Computed values

[r2SCAN+rVV10] NbHfS3Te [P3m1, trigonal], at 0.5 GPa: theoretical band gap = 0.00 eV
[SevenNet-0 (machine-learned potential)] indium sodium sulfide InNaS [P4/mmm, tetragonal]: G_H = 9.05 GPa, E_VRH = 23.10 GPa, elastic stiffness c11 = 30.56 GPa, elastic stiffness c12 = 17.14 GPa, elastic stiffness c13 = -2.77 GPa, elastic stiffness c33 = 73.41 GPa
[MACE-MPA-0+D3(BJ) (machine-learned potential)] cesium copper indium iodide Cs2CuInI6 [Fm-3m, cubic]: atomic volume = 39.0 Å³/atom
[DFT-PBE] ordered HfGe0.5Si0.5O4 [I-4m2, tetragonal], +1.5% shear strain between [110] and [001]: m_e* = 0.60 m₀
[MACE-MPA-0 (machine-learned potential)] ordered In0.5Ga0.5N [P3m1, trigonal], -3% uniaxial strain along [1-100]: atomic volume = 13.6 Å³/atom
[MACE-MPA-0 (machine-learned potential)] zirconium tantalum aluminum carbide ZrTaAlC [P-6m2, hexagonal]: atomic volume = 15.7 Å³/atom
[DFT (LDA)] Ba2VSbO6 [P4/mmm, tetragonal] (remark: doubtful: it includes the strain energy of another functional's geometry): formation energy per atom = -2.65 eV/atom
[DFT (LDA)] BiSbCl [Cm, monoclinic]: atomic volume = 29.6 Å³/atom
[rev-vdW-DF2] Cr2OTeBr2 [Pmm2, orthorhombic]: electronic DOS in a window of about ±0.2 eV centered on the Fermi energy = 0.593 states/eV per atom, spin polarization near E_F = 89.47 %, largest local magnetic moment (spin contribution) = 3.523 μ_B
[GW (G₀W₀@PBE)] Rb2PbCl6 (rubidium hexachloroplumbate(IV)) [Fm-3m, cubic]: theoretical band gap = 2.87 eV
[optB88-vdW] ordered InSe0.5S0.5, atomically thin sheet, +1% biaxial strain in its plane: m_e* = 0.21 m₀
[SevenNet-0 (machine-learned potential)] rhodium platinum oxide RhPtO4 [Pmmm, orthorhombic]: wavenumber of the lowest-lying optical phonon at the Brillouin zone centre (negative if imaginary) = -39.59 cm⁻¹
[PET-MAD-S 1.6 (machine-learned potential)] In2GaP3 [I-4m2]: atomic volume = 23.8 Å³/atom
[PET-OMAD-S (machine-learned potential)] hcp copper, at 3 GPa: wavenumber of the lowest-lying optical phonon at the Brillouin zone centre (negative if imaginary) = 108.2 cm⁻¹
[DFT-PBEsol] Na3VO4 (trisodium orthovanadate) [I-42m, tetragonal], +0.8% biaxial strain in the (001) plane: ε(0) = 5.4
[HSE06@PBE] Nb2O5 (diniobium pentoxide) [Pbam, orthorhombic]: theoretical band gap = 4.42 eV [observed: Nb2O5 (phase not stated): band gap = 3.4 eV (approximate)]
[GFN1-xTB (tight binding)] ordered In0.375Al0.625P [Cm, monoclinic]: G_H = 30.96 GPa, E_VRH = 80.74 GPa
[PBEsol+D3(BJ)] MgCdS2O8 [Amm2]: atomic volume = 11.4 Å³/atom
[DFT-PBEsol] TaOS [Pmn21, orthorhombic]: electronic DOS in a window of about ±0.2 eV centered on the Fermi energy = 0.520 states/eV per atom
[DFT-PBEsol] CoZnOS [P3m1, trigonal]: net spin moment = 0.74 Bohr magnetons per atom
[PET-OMat-S (machine-learned potential)] Mg6S4SeTe [P3m1, trigonal]: bulk modulus B_0 = 47 GPa
[DFT-HSE06] B1 calcium monotelluride: theoretical band gap = 2.26 eV [observed: optical gap = 4.1 eV]
[PBE0@PBE] CdZn3S2Te2 [Cmm2], +1% uniaxial strain along [001]: theoretical band gap = 2.19 eV
[DFT (LDA)] ordered Sn0.5Ge0.5O [P4/nmm, tetragonal]: theoretical minimum direct energy gap = 1.907 eV
[PBEsol+D3] LiSe2O2Cl [Imm2, orthorhombic], on the lattice of LiS2O2Cl: m_e* = 0.87 m₀
[PET-MAD-S 1.6 (machine-learned potential)] indium gallium sulfide InGaS3 [Cm, monoclinic] (remark: doubtful: it relaxed to a cell whose proportions differ from the given one's by over 8%): formation energy per atom = -0.73 eV/atom
[PW91] alpha-cristobalite silicon(IV) oxide, +1% biaxial strain in the (100) plane: theoretical minimum direct energy gap = 5.564 eV [observed: unstrained SiO2 (P42/mnm): optical gap = 8.75 eV (single crystal, 290 K, optical absorption threshold)]
[PBE+D4] ordered Mg0.5Zn0.5F2 [Cmmm, orthorhombic], -2.25% biaxial strain in the (001) plane: theoretical minimum direct energy gap = 4.883 eV
[DFT-PBEsol] Ag3Cu2Cl5 [C2/m], -2% biaxial strain in the (010) plane (remark: doubtful): avg. in-plane stress (+ = tension) = -0.785 GPa
[DFT-r2SCAN] lead aluminum hafnium oxide PbAl2HfO6 [I-42m, tetragonal]: crystallographic density D_x = 8.645 g/cm^3, mean NN distance = 1.991 Å, cell length a = 5.225 Å, unit-cell parameter c = 7.538 Å, average of the 12 shortest interatomic distances from the Pb site = 2.668 Å
[WC] ordered Ga1.5Al0.5O3 [R3, rhombohedral]: theoretical band gap = 2.91 eV [observed: Ga1.5Al0.5O3 (alloy, monoclinic beta, C2/m): band gap = 5.15 eV (film, XPS energy loss onset)]
[DFT-PBEsol] Ba2BiTaO6 [R-3], -3% biaxial strain in the (10-10) plane: total energy per atom referenced to zero strain = 16.62 meV atom⁻¹, avg. in-plane stress (+ = tension) = -6.052 GPa